Calculations on cubic RbO4I (F-43m) (at 1.5 GPa) with PBE0 yield a calculated Eg (direct) of 4.485 eV.
With PET-OMat-S (machine-learned potential), we obtain for tetragonal ordered Cd0.5Hg0.5Se (P-4m2) (-4.5% biaxial strain in the (001) plane) an E_strained − E_unstrained of 15.98 meV atom⁻¹ and a mean in-plane stress σ∥ (positive = tensile) of -1.933 GPa.
With PET-OMat-S (machine-learned potential), we obtain for hexagonal W6CdSnSe6 (tungsten cadmium tin selenide) (P-6) a mean atomic volume of 22 Å^3/atom.
Calculations on tetragonal KBiF6 (potassium bismuth fluoride) (P4_2/mcm) (at 8 GPa) with HSE06@PBE yield a calculated energy gap of 5.3 eV.
With MACE-MPA-0 (machine-learned potential), we obtain for rhombohedral Mo2N (molybdenum nitride) (R-3m) (-0.75% uniaxial strain along [0001]) a mean atomic volume of 12 Å^3/atom. In experiments on unstrained Mo2N (I41/amd), the volume is 11.76 Å³/atom (diffraction).
Calculations on an ultrathin sheet of GeSe (-3% biaxial strain in its plane) with PBE (remark: doubtful: the k-points may have missed a band edge, or a crossing of bands) yield a calculated Eg (direct) of 1.073 eV.
Calculations on monoclinic CSi3O8 (C2/m) with r²SCAN yield a CBM effective mass of 0.75 m_e.
With PET-OMat-S (machine-learned potential), we obtain for TiNiSi (F-43m) a VRH shear modulus G of 90.14 GPa, a VRH Young's modulus of 222.3 GPa, a single-crystal elastic constant C11 of 256.3 GPa, a single-crystal elastic constant C12 of 80.24 GPa, a single-crystal elastic constant C44 of 91.58 GPa and a νH of 0.233.